formula  symmetry  system  theory  remark  result  experimental value
FeNiS4  P2/m  +0.5% uniaxial strain along [100]  LDA  -  largest S–ligand distance in the first coordination shell 2.298 angstrom; mean transverse strain ε_trans -0.134 %  -
Bi2InN3  P-3m1  -  PET-MAD-S 1.6 (machine-learned potential)  without LO-TO splitting  highest Γ-point phonon frequency 495 cm-1  -
Cd2HgTe3  I-4m2  -  PBEsol  -  a-axis length 4.611 angstrom; c 19.40 angstrom; density 6.510 g/cm³; average nearest-neighbor distance 2.814 angstrom; shortest Hg–neighbor distance in the first coordination shell 2.821 angstrom; largest Hg–ligand distance in the first coordination shell 2.821 angstrom  -
In3GaN4  P63mc  +2% biaxial strain in the (10-10) plane  MACE-MPA-0 (machine-learned potential)  -  ΔE vs. the undeformed cell 8.083 meV atom⁻¹; mean in-plane stress (negative in compression) 4.276 GPa  -
Mn2OS  P-4m2  -  PBEsol  -  magnetic moment 0.00 μ_B/atom  -
BaPbSn2O6  Pmm2  at 4 GPa  HSE06@PBE  -  calculated minimum direct band gap 3.300 eV  -
layered lithium niobite  -  -  mBJ  -  me* 1.87 m₀  -
CdSnO2  P4mm  -  SCAN  -  calculated band gap Eg 0.71 eV  -
Mn3Ni  Pm-3m  -  PBE  doubtful: it includes the strain energy of another functional's geometry  enthalpy of formation 0.05 eV atom⁻¹  -
InVO4 (indium vanadate)  Cmmm  -  LDA  -  volume 11.0 Å³ per atom  InVO4 (Cmcm): volume = 13.53 Å³/atom (diffraction)
Li2S (lithium sulfide)  Fm-3m  -  PBE+D3(BJ)  -  lowest optical phonon frequency at Γ (imaginary shown as negative) 362.6 cm-1  -
SnGe3Si2N8  Pm  -  PBE  -  GH 74.39 GPa; VRH-averaged elastic modulus E 194.4 GPa; Poisson's ratio (Voigt–Reuss–Hill average) 0.307; Vickers hardness (empirical model) 11.23 GPa; longitudinal sound speed in the polycrystalline material 7.500 km s⁻¹  -
Y2Sc2AlN5  Cm  -  PBEsol  -  a-axis length 10.12 angstrom; lattice parameter b 4.618 angstrom; c 7.166 angstrom; density 5.006 g/cm³; average nearest-neighbor distance 2.149 angstrom; angle β between the conventional lattice vectors a and c 133.7 degrees  -
TlSe-type InGaSe2  -  -4.5% biaxial strain in the (100) plane  r2SCAN  -  ΔE vs. the undeformed cell 25.96 meV atom⁻¹; mean in-plane stress (negative in compression) -3.670 GPa  -
MnFeC2O6  R-3  -  PBE  -  enthalpy of formation -1.33 eV atom⁻¹  -
LuScTa2O8  P2  -  MACE-MPA-0 (machine-learned potential)  -  enthalpy of formation -3.42 eV atom⁻¹  -